Simulation summary

Formula & Symmetry & Case & Functional & Remark & Result & experiment \\
\hline
rock-salt RbBr & Fm-3m, cubic & - & GW (G₀W₀@PBE) & - & computed Eg (direct) 6.784 eV & band gap = 7.7 eV (single crystal) \\
TiSiS4 & P2 & - & HSE06 & - & computed Eg (direct) 1.843 eV & - \\
Pb2FeTaO6 & P4/mmm, tetragonal & (001) in-plane biaxial strain of +0.8% & r2SCAN & not the ground state; doubtful & volume per atom 13.0 Å^3/atom & - \\
MgZn4O5 & C2/m & +0.75% uniaxial strain along [001] & HSE06@PBE & - & computed Eg (direct) 3.598 eV & Zn0.8Mg0.2O (alloy, Fm-3m): smallest direct gap = 4.73 eV (film, abstract says band gap) \\
Se & P3121, trigonal & +2% [11-20] uniaxial strain, lateral dimensions fixed & LDA & - & computed Eg (direct) 0.280 eV & unstrained Se (P3221): smallest direct gap = 1.95 eV (at an unstated temperature) \\
Ag2PbSbI & P3m1, trigonal & - & rev-vdW-DF2 & doubtful & me* 0.10 m_e & - \\
Cs2MnHgF6 & I4/mmm, tetragonal & - & PBE+U & - & maximum local spin moment 4.630 μ_B & - \\
MgCd4ZnTe6 & Cm, monoclinic & (001) in-plane biaxial strain of +0.5% & PBE & - & me* 0.08 m_e & - \\